Calculated properties

Sb2Th [P4/nmm] by PBE → V/N 29.8 A^3/atom [measured: volume 28.97 Å³/atom (diffraction)]
ClLuO4W [P-1] by r2SCAN → V/N 16.8 A^3/atom
K8Cu3O8 [P-1] by r2SCAN → V/N 16.5 A^3/atom
Al2MnNiO6 [R3] by r2SCAN+U → V/N 9.0 A^3/atom